Computed values

[PBEsol+D3(BJ)] Cu2BrI [P42cm]: directional harmonic mean hole mass ⟨1/m_h*⟩⁻¹ = 0.577 mₑ
[HSE06] ZrNbGe2Sb2 [P4mm]: bulk modulus = 123 GPa
[PBEsol] Ga3AlPN3 [Pm]: volume per atom = 13.1 A^3/atom
[r2SCAN] MgZn2AsClI2 [Pm]: effective mass of electrons = 0.24 mₑ
[PBEsol+DMFT] Zr3MnO [Pm-3m]: maximum dynamically screened moment of a d shell in the paramagnetic state = 3.592 Bohr magnetons, maximum instantaneous local moment of a d shell = 3.745 Bohr magnetons
[r2SCAN] TiPtNi2 [Cmcm]: electron-phonon resistivity at 300 K = 25.1 uOhm cm
[PBEsol+DMFT] RuPdAlGa [Pmmm]: computed E_gap = 0.00 eV
[PBEsol] Cu2ZnGeS3Te [Cm]: lowest zone-center optical phonon frequency (negative if imaginary) = 67.93 cm-1
[PET-OMat-S+D3(BJ) (machine-learned potential)] MgSnO2 [I4mm], biaxially strained by -0.5% in the (100) plane: lowest zone-center optical phonon frequency (negative if imaginary) = 204.4 cm-1
[DD-RSH-CAM] high-temperature tetragonal niobium oxide phosphate, (100) biaxial strain, ε_∥ = +1.6%, ε_⊥ = 0: computed E_gap = 6.77 eV
[LAK] Heusler HfNi2Sn: volume per atom = 15.7 A^3/atom; vs experiment: volume 15.19 Å³/atom (diffraction)
[HSE06] Ba2CoAl [R3m] (remark: without LO-TO splitting): highest-frequency Γ mode without LO–TO splitting = 256 cm-1